Task: estimate the PBE+U result for Eu8CoAl3 (P63mc).
Answer: lattice constant a 11.07 angstrom and lattice constant c 7.384 angstrom

Q: What does HSE03 give for Sc<sub>5</sub>GaN<sub>6</sub> (P2/m) (at the lattice parameters of Sc<sub>5</sub>InN<sub>6</sub>)?
A: The computed direct gap E<sub>g</sub>,dir is 1.176 eV.

Task: estimate the PBE result for B1 rubidium chloride.
Answer: G<sub>H</sub> 7.66 GPa, Young's modulus E in the Hill approximation 19.49 GPa, elastic constant C<sub>11</sub> 31.74 GPa, elastic constant C<sub>12</sub> 5.44 GPa and elastic constant C<sub>44</sub> 5.25 GPa
When it is measured, the shear modulus is 7.61 GPa (rock salt, 298 K, Hill average from single-crystal stiffnesses, ultrasonic pulse), the Young's modulus is 21 GPa (cubic, polycrystal, 293 K), the C11 is 36.53 GPa (300 K), the C12 is 6.2 GPa (cubic, 298 K) and the C44 is 4.75 GPa (rock salt, single crystal).

Task: estimate the PBE+D3(BJ) result for indium bismuthide (InBi) (P4/nmm).
Answer: B<sub>0</sub> 41 GPa

Q: What does LDA give for Sn<sub>5</sub>C<sub>4</sub>Ge (R3m)?
A: The volume per atom is 17 Å³ per atom.

Q: What does MACE-MPA-0 (machine-learned potential) give for Sr₂HfRuO₆ (P4/mcc) (ε_biax = -1.2% in the (001) plane)?
A: The strain energy per atom is 3.147 meV per atom and the mean in-plane stress (negative in compression) is -3.185 GPa.

Q: What does PBE give for TiVZn<sub>6</sub> (P4/mmm) (+0.5% [110] uniaxial strain)?
A: The volume per atom is 15 Å³ per atom.

Q: What does HSE06 give for GaAlO<sub>3</sub> (Cm)?
A: The computed direct gap E<sub>g</sub>,dir is 4.899 eV.
When GaAlO3 (alloy, R-3c) is measured, the band gap is 6.45 eV (film, XPS energy-loss onset).

Q: What does r²SCAN give for PbHgSe2 (P4/mmm) (at 1.5 GPa)?
A: The volume per atom is 26 Å³ per atom.

Q: What does r²SCAN give for titanium monosulfide (TiS) (P-6m2) (+2% [0001] uniaxial strain) (remark: without LO-TO splitting)?
A: The highest Γ-point phonon frequency is 367 cm⁻¹.

Task: estimate the r²SCAN result for MoTiN2 (P4/mmm).
Answer: volume per atom 10 Å³ per atom

Q: What does PBEsol give for In<sub>4</sub>AsSb<sub>3</sub> (Amm2) (at the lattice parameters of Ga<sub>4</sub>AsSb<sub>3</sub>) (remark: doubtful)?
A: The DOS near E<sub>F</sub> (about ±0.2 eV) is 0.026 states/eV per atom.

Q: What does PBEsol give for InGa2N3 (P3m1) (+3% biaxial strain in the (0001) plane, other dimensions held)?
A: The avg. NN distance r<sub>NN</sub> is 2.010 angstrom, the shortest bond length from In to its first coordination sphere is 2.119 angstrom and the d<sub>max</sub> from In to its first coordination shell is 2.205 angstrom.

Task: estimate the PBEsol result for Ca<sub>2</sub>Ir<sub>2</sub>O<sub>5</sub> (P4/mmm).
Answer: magnetic moment per atom 0.2 μ_B/atom

Task: estimate the PET-OMat-S (machine-learned potential) result for RhNi<sub>2</sub>Fe<sub>3</sub> (P3m1) (remark: without LO-TO splitting).
Answer: highest Γ-point phonon frequency 266 cm⁻¹

Q: What does GFN1-xTB (tight binding) give for Ga2AlPAs2 (Imm2) (+1% biaxial strain in the (001) plane, other dimensions held)?
A: The strain energy per atom is 1.891 meV per atom and the mean in-plane stress (negative in compression) is 1.296 GPa.

Task: estimate the r2SCAN+rVV10 result for In<sub>2</sub>BiF (P4/nmm) (biaxial ε<sub>∥</sub> = -2.4%, (001) plane).
Answer: DOS near E<sub>F</sub> (about ±0.2 eV) 0.242 states/eV per atom

Q: What does CHGNet 0.3.0 (machine-learned potential) give for Fe<sub>6</sub>GaSn (P4/mmm) (at a pressure of 10 GPa) (remark: doubtful: it relaxed to a cell whose proportions differ from the given one's by over 8%)?
A: The volume per atom is 12 Å³ per atom.

Q: What does SevenNet-l3i5 (machine-learned potential) give for La<sub>3</sub>ScGe<sub>3</sub> (P-6m2)?
A: The volume per atom is 28 Å³ per atom.

Task: estimate the PBE result for Zn<sub>2</sub>SeTe (P3m1) ((10-10) in-plane biaxial strain of +2%, no out-of-plane cell relaxation) (remark: doubtful: the gap is so narrow that the bands may be inverted).
Answer: directional harmonic mean hole mass ⟨1/m<sub>h</sub>*⟩⁻¹ 0.158 m₀

Task: estimate the PBEsol result for Ti<sub>3</sub>Co<sub>3</sub>PbSi<sub>2</sub> (P-62m).
Answer: DOS near E<sub>F</sub> (about ±0.2 eV) 0.762 states/eV per atom

Task: estimate the PET-MAD-S 1.6 (machine-learned potential) result for B2 MgSc.
Answer: volume per atom 23 Å³ per atom

Task: estimate the PBE result for PbSi<sub>2</sub> (C2/m) (biaxial ε<sub>∥</sub> = +0.8%, (001) plane).
Answer: lattice constant a 13.98 angstrom, b-axis length 4.225 angstrom, lattice constant c 6.016 angstrom, theoretical density 5.442 g/cm^3, avg. NN distance r<sub>NN</sub> 2.476 angstrom and shortest bond length from Pb to its first coordination sphere 2.688 angstrom

Q: What does MACE-MPA-0 (machine-learned potential) give for CsReS<sub>4</sub> (I4<sub>1</sub>/amd) (remark: without LO-TO splitting)?
A: The highest Γ-point phonon frequency is 489 cm⁻¹.